Formula  Space group  Functional  Total magnetic moment per atom [μ_B/atom]  measured
V8Pt2O15  C2/c  r2SCAN  0.56  -
InAgI4  I-4  r²SCAN+rVV10  0.00  -
Pd2SnGe  Pbcm  r2SCAN  0.00  -
Ca4AsCl5  C2/m  r2SCAN  0.00  -
ThNi2  P6/mmm  r2SCAN  0.00  -
V3C2  Immm  r2SCAN  0.00  -
D022 Pt3V  I4/mmm  r2SCAN  0.00  saturation moment per atom 0.025 μB (4.2 K, high-field magnetization to 150 kOe)
MnPd  P4/mmm  revTPSS  0.00  -